First-principles data

Crystal  Symmetry  System  Method  Remark  Result  lab value
GaPSeS$_3$  P2$_1$/c, no. 14  -  r2SCAN+rVV10  -  net magnetic moment μ 0.0 μB per atom  -
NiOsBe$_2$  Fm-3m, no. 225  -  r2SCAN  -  net magnetic moment μ 0.0 μB per atom  -
Li$_2$GeO$_3$ (lithium metagermanate)  Cmc2$_1$, no. 36  -  r2SCAN  -  total (electronic + ionic) dielectric constant 6  static permittivity 9.5
SeO$_2$ (selenium(IV) oxide)  Pmc2$_1$, no. 26  -  HSE06  -  calculated smallest valence-to-conduction band separation at the same k-point 4.91 eV  -
MgAl$_2$Se$_2$S$_2$  R-3m, no. 166  -  r2SCAN  -  clamped-ion dielectric permittivity ε(∞) 4.86  -
LuN6  P63/m  -  r2SCAN  -  cell volume per atom 15 A^3/atom  -
B$_2$O$_3$ (boron trioxide)  Cmcm, no. 63  -  r2SCAN  -  enthalpy of formation -2.5 eV/atom  B2O3 (phase not stated): formation enthalpy -306.1 kcal/mol (298 K)
NaNbSe$_2$  P6$_3$/mmc, no. 194  -  r2SCAN+rVV10, at 0 K, by one route  -  spontaneous polarization 0.0 μC cm⁻²  -
Tl$_2$SnTe$_5$  I4/mcm, no. 140  -  r2SCAN+rVV10  -  enthalpy of formation -0.2 eV/atom  -
CaSnSiS$_4$  Pnma, no. 62  -  r2SCAN+rVV10 with independent particles and HSE06's gap, at 589 nm  -  double refraction at 589 nm (if that is longer than the direct-gap wavelength) 0.037; refractive index n at 589 nm (below the direct band gap) 2.57  -
LuRhH3  Pm-3m  -  r2SCAN  -  enthalpy of formation -0.6 eV/atom  -
AgHS  R3m  -  HSE06  -  calculated smallest valence-to-conduction band separation at the same k-point 1.76 eV  -
ThBeGe  P-6m2, no. 187  -  phonons alone in r2SCAN, at 300 K  -  electronic mean free path ℓ at room temperature calculated with r²SCAN 25.8 nm  -
beta-gold monoselenide  C2/m, no. 12  -  rev-vdW-DF2  -  enthalpy of formation -0.1 eV/atom  formation enthalpy -8.361 kJ/mol, or -0.04333 eV/atom (powder, 298.15 K, EMF of solid-state galvanic cells)
Ti$_4$HgInC$_2$  P-6m2, no. 187  -  r2SCAN  -  net magnetic moment μ 0.0 μB per atom  -
Er$_2$CBi  P6$_3$/mmc, no. 194  -  r2SCAN  4f moments left out  net magnetic moment μ 0.0 μB per atom  -
Y$_3$Os$_2$Ge$_3$  Cmcm, no. 63  -  r2SCAN  -  enthalpy of formation -0.7 eV/atom  -
NaCaI$_3$  R3c, no. 161  carriers: electrons  a calculation of masses (PBEsol's bands fitted to HSE06's, with spin-orbit coupling)  -  smallest HSE06 direct gap between the first and second conduction bands near the band edge 0.34 eV  -
Y$_2$SiCl$_2$  R-3m, no. 166  -  r2SCAN+rVV10  -  net magnetic moment μ 0.0 μB per atom  -
NiAs-type titanium(II) sulfide  -  -  r2SCAN  -  r2SCAN electron-phonon resistivity at room temperature in the lowest-resistivity direction 45.50 μΩ cm  -
La$_4$As$_3$Te  Pm-3m, no. 221  -  r2SCAN  -  crystal density 6.11 g/cm^3; energy above the convex hull of competing phases 48 meV atom⁻¹; cohesive energy (E$_{coh}$) 5.16 eV/atom; DOS at E$_F$ 0.25 per eV per atom  -
SrBr$_2$ (strontium bromide)  Pnnm, no. 58  -  r2SCAN+rVV10  -  calculated smallest valence-to-conduction band separation at the same k-point 5.16 eV  -
K$_3$RhGe  P4/nmm, no. 129  -  r2SCAN  -  enthalpy of formation -0.3 eV/atom  -
Be2SnAs2  P-3m1  -  HSE06  -  calculated electronic band gap 0.0 eV  -
YFeRuB2  Fdd2  -  r2SCAN  -  cell volume per atom 13 A^3/atom  -
Cu$_2$ZrBr$_6$  P-3, no. 147  -  r2SCAN+rVV10  -  crystal density 4.81 g/cm^3; energy above the convex hull of competing phases 37 meV atom⁻¹; cohesive energy (E$_{coh}$) 3.57 eV/atom  -
Cu$_3$Ga$_5$As$_2$Se$_6$  P-42m, no. 111  -  HSE06  -  calculated smallest valence-to-conduction band separation at the same k-point 1.15 eV; crystal density 5.39 g/cm^3; energy above the convex hull of competing phases 1 meV atom⁻¹  -
LiMg2Au  Fm-3m  -  r2SCAN  -  cell volume per atom 17 A^3/atom  -
Ti$_5$AlC$_3$H  P3m1, no. 156  -  r2SCAN+rVV10  -  crystal density 4.32 g/cm^3; cohesive energy (E$_{coh}$) 6.22 eV/atom; DOS at E$_F$ 0.395 per eV per atom  -
CsScO$_2$  P6$_3$/mmc, no. 194  -  r2SCAN  -  net magnetic moment μ 0.0 μB per atom  -
NaBeSb  P63/mmc  -  r2SCAN  -  electron density-of-states effective mass 2.08 m_e; electron effective mass in the lightest direction 0.43 m_e; heaviest principal electron mass 0.57 m_e; energy of the next band above the CBM at the same k-point, relative to the CBM 0.91 eV; density of states effective mass of holes m$_{dh}$ 1.13 m_e; lowest hole effective mass in any crystal direction 0.29 m_e  -
Cs$_2$Pb$_2$ClF$_5$  P4mm, no. 99  -  r2SCAN  -  crystal density 5.28 g/cm^3; cohesive energy (E$_{coh}$) 3.82 eV/atom  -